Simulation summary

## HgZn3Se4 [Pmm2]
HSE06 results
formation energy: -0.7 eV/atom

## CdBi$_{2}$Te$_{4}$ [R-3m]
r2SCAN+rVV10 results
remark: without LO-TO splitting
highest optical phonon frequency at Γ: 146 cm⁻¹

## K2LiVO4 [I-4]
r²SCAN results
formation energy: -2.4 eV/atom

## Hg$_{2}$AsCl [Pmma]
r2SCAN+D4 results
electron band mass: 0.12 mₑ

## SnNi$_{2}$Ba [P6$_{3}$/mmc]
r²SCAN results
formation energy: -0.3 eV/atom

## LaLi$_{3}$Sb$_{2}$ [P-3m1]
r2SCAN with independent particles and G0W0's gap, where absorption reaches 1 per μm results
remark: by direct transitions alone, 0.83 eV above the indirect gap
E(α = 1 μm⁻¹): 1.22 eV

## Bi$_{5}$Hg$_{2}$Li$_{5}$ [I4mm], wavelength: 1000, thickness: 10
r2SCAN+rVV10 results
CIELAB chroma: 4
α$_{sol}$ (flat surface): 15 %
visible light transmittance of a film 10 nm thick: 33 %
hyperbolic bandwidth: 0.00 eV
variation of reflectance R with polarisation at 1000 nm: 32 points

## cubic perovskite CsCdF3
r²SCAN results
formation energy: -2.7 eV/atom

## HgCu$_{2}$Br$_{2}$ [I4/mmm]
HSE06+D3 results
theoretical bandgap energy: 2.0 eV

## Be$_{2}$PdNi [P4/mmm]
r²SCAN results
magnetic moment per atom: 0.0 μB per atom

## ThLiSb [I4/mmm]
r²SCAN results
theoretical bandgap energy: 0.0 eV

## SnMnCs$_{2}$Cl$_{6}$ [P4/mbm]
HSE06 results
theoretical bandgap energy: 2.5 eV

## TaScLi$_{4}$N$_{4}$ [P2/m]
r²SCAN results
electron density-of-states effective mass: 1.38 mₑ
minimum directional electron effective mass: 0.25 mₑ
maximum directional electron effective mass: 5.48 mₑ
interband spacing to the next-higher band at the electron band edge: 1.50 eV
hole density-of-states effective mass: 1.01 mₑ
m$_{h}$* along the lightest direction: 0.36 mₑ

## NbBiO$_{2}$Cl$_{4}$ [Pm]
r2SCAN+rVV10 results
minimum directional electron effective mass: 0.55 mₑ
electron density-of-states effective mass: 1.49 mₑ
interband spacing to the next-higher band at the electron band edge: 1.46 eV
smallest vertical gap to the next band up among states near the conduction band edge: 1.41 eV
m$_{h}$* along the lightest direction: 1.01 mₑ
hole density-of-states effective mass: 2.78 mₑ

## CsBrClF [P4mm]
r²SCAN results
mean atomic volume: 32 Å³/atom

## δ-AlLiO$_{2}$
HSE06 results
mean atomic volume: 8 Å³/atom
lab value: AlLiO2 (P41212): volume = 10.43 Å³/atom (345 K, diffraction)